Computed values

N3TaW2 (P-6m2, #187), neutral W vacancy, periodic cell with 24 atoms by PBE => density of electronic states g(E) within roughly 0.4 eV on either side of the Fermi level 0.245 states/eV per atom
TaPtSe4 (P-3m1), In substituting for Pt, 1 in 4 by optB88-vdW => density of electronic states g(E) within roughly 0.4 eV on either side of the Fermi level 0.466 states/eV per atom
B4Nb2ScV (0 1 0) surface (Amm2, #38), 8.3 Å thick film by r2SCAN => density of electronic states g(E) within roughly 0.2 eV on either side of the Fermi level 0.631 states/eV per atom
1T-titanium diselenide by optB88-vdW => density of electronic states g(E) within roughly 0.4 eV on either side of the Fermi level 0.352 states/eV per atom
Ti2CuAl3 (Cm), (010) surface, 5.8 Å film by PBE => E_vac − EF 4.02 eV
Rh4Ru3 (1 0 0) surface (C2/m, #12), 13.4 Å thick film by PBE => surface energy per unit area 2.63 J/m2
TiGeSi (C2/c), (001) surface, 10.9 Å film by LDA => density of electronic states g(E) within roughly 0.2 eV on either side of the Fermi level 0.619 states/eV per atom
CuPSiZr (1 0 0) surface (P4/nmm, #129), 7.1 Å thick film by PBE (remark: doubtful: it includes the strain energy of another functional's geometry) => surface energy per unit area 1.76 J/m2
BiNaO6SnTi (R3, #146) by PBE => calculated Eg 2.28 eV
C5Ta4W (Immm, #71) by PET-OMat-S (machine-learned potential) => formation enthalpy -0.45 eV per atom
AlGaInP3 (Cm, #8) by r2SCAN => V/N 22.0 Å³/atom
InN6Sc5 (C2/m, #12), Si replacing N (next to 1 In and 5 Sc), 1 out of 12 by r2SCAN (remark: doubtful: it includes the strain energy of another functional's geometry) => substitution energy 7.03 eV
ordered W0.5Mo0.5Se2 (P-6m2, #187), Re replacing Mo, 1 out of 4 by PBE+rVV10L+U (remark: doubtful) => net μ_spin per cell 0.139 μB, largest local magnetic moment (spin contribution) 0.050 μB
Si2CGe (Pm), neutral Ge vacancy (site 1 of 2), 32-atom cell by PBE => density of electronic states g(E) within roughly 0.4 eV on either side of the Fermi level 0.182 states/eV per atom
CNNbTa (P3m1, #156), B replacing C, 1 out of 9 by PBEsol => a-axis length 2.983 Å, cell parameter along the c axis 5.709 Å, ⟨d⟩ from the doped site to its 6 NNs 2.250 Å, per-atom volume change ΔV/V0 0.605 %
alpha-Sn (Fd-3m) by PET-OMat-S (machine-learned potential) => V/N 36.8 Å³/atom [measured: volume 34.19 Å³/atom (diffraction)]
Mo2Se2TeS, sheet by PBE => calculated Eg 0.00 eV
Li2PtOsO6 (R-3), neutral Pt vacancy, 40-atom cell, from the pure elements by SevenNet-l3i5 (machine-learned potential) => formation energy 0.44 eV
B2 potassium bromide by PET-OMat-S (machine-learned potential) => V/N 33.0 Å³/atom [measured: KBr (Fm-3m): volume 35.69 Å³/atom (diffraction)]
AlCu2InO4 (P-1, #2) by WC => calculated widest band gap in the vicinity of the Fermi level 0.787 eV, calculated HOMO-LUMO energy gap ΔEHL 0.787 eV
Pd2ScSn2Ta (11-20) surface (R3m, #160), 8.9 Å thick film by PBE => E_vac − EF 4.20 eV
CaCu5-type Ni5Y, neutral Y-on-Ni antisite defect (6-fold site), 36-site supercell, μ_Ni at the Ni-rich limit by r2SCAN (remark: doubtful: it includes the strain energy of another functional's geometry) => formation energy 2.99 eV
CsFe2As2 (I4/mmm) by PBEsol => a-axis length 3.710 Å, cell parameter along the c axis 15.17 Å, ρ_calc 6.275 g cm⁻³, mean nearest-neighbour (NN) spacing 2.562 Å, smallest interatomic separation 2.312 Å [measured: a = 3.894 Å (single crystal, single-crystal diffraction)]
InSSbTe2 (R3m, #160), 2D form, 3 layers thick by HSE06@PBE => calculated Eg 0.82 eV
AlBN2, 2D form by LDA => mean in-plane stiffness (2D Young's modulus) 151.1 N/m
ordered Mg0.4Zn0.6O (Imm2, #44), N replacing O (next to 3 Mg and 1 Zn), N doping level: 10% by WC => net μ_spin per cell 1 μB, largest local magnetic moment (spin contribution) 0.728 μB
B2 AlIr by PBE => Fermi-surface average of vF 3.955 10⁵ m/s
HgSSeZn (11-20) surface (P3m1, #156), 4.0 Å thick film by PET-OMAD-S (machine-learned potential) => surface energy per unit area 0.17 J/m2
GeO6Te2 (P21/c, #14), F replacing O (site 1 of 3), F doping level: 8.33% by HSE06@PBE => calculated widest band gap in the vicinity of the Fermi level 1.981 eV, calculated HOMO-LUMO energy gap ΔEHL 1.738 eV, net μ_spin per cell 1 μB, largest local magnetic moment (spin contribution) 0.374 μB
copper diphosphide (1 1 0) surface (P21/c, #14), 10.6 Å thick film by PW91 (remark: doubtful: it includes the strain energy of another functional's geometry) => surface energy per unit area 0.66 J/m2
indium monosulfide (P63/mmc, #194), 2D form, 3 layers thick by HSE06@PBE => calculated min. direct gap 1.944 eV [measured: bulk InS (orthorhombic, Pnnm): smallest direct gap 2.58 eV (single crystal, 10 K, optical absorption)]
PtRh (11-20) surface (R-3m, #166), 5.5 Å thick film by PBEsol => E_vac − EF 5.18 eV